SrNi2P2 (Immm): calculated and measured properties

Band gap
- calculated, r²SCAN: 0.00 eV
- measured: 0 eV (a metal, no gap)